HSE06+D3(BJ) run on AlSF in P2_1/m finished: volume = 18.4 Å³ per atom
rev-vdW-DF2 run on TiSHCl in R3m finished: volume = 14.5 Å³ per atom
HSE run on BaHfAs2O8 in P-3m1 finished: volume = 16.3 Å³ per atom
SevenNet-0 (machine-learned potential) run on CoFeY2Ge4 in C2, Amm2 ordered phase finished: volume = 18.0 Å³ per atom
MACE-MPA-0 (machine-learned potential) run on PbZn3S3Te in R3m finished: volume = 24.5 Å³ per atom
SevenNet-l3i5 (machine-learned potential) run on SrLa2SnO6 in R-3 finished: volume = 16.2 Å³ per atom
r²SCAN run on NiLiC2O6 in R-3 finished: volume = 8.8 Å³ per atom
HSE run on Mg2SrSb2O8 in R-3, +0.75% (0001) biaxial strain finished: volume = 13.7 Å³ per atom
vdW-DF3-opt2 run on AuBa2N in Cmcm, +2% (001) biaxial strain finished: volume = 27.6 Å³ per atom
GAM run on full-Heusler GaCo2Ti finished: volume = 12.4 Å³ per atom [lab value: volume 12.47 Å³/atom (diffraction)]
PET-OMAD-S (machine-learned potential) run on HgSnSTe in P2/m finished: volume = 25.1 Å³ per atom
r2SCAN+D3(BJ) run on PdHF6 in C2/m (remark: doubtful) finished: volume = 11.5 Å³ per atom
GGA-PBEsol run on RuUSb2 in P4/nmm finished: volume = 21.0 Å³ per atom
WC run on SiC in P3m1 finished: volume = 10.5 Å³ per atom [lab value: SiC (27-layer polytype, R3m): volume 10.34 Å³/atom (diffraction)]
AM05 run on ZnCa3O in Pm-3m finished: volume = 21.7 Å³ per atom
r²SCAN run on HfCdF6 in P4/mmm, P4/mmm-type order, 33% pairs of dissimilar atoms finished: volume = 19.5 Å³ per atom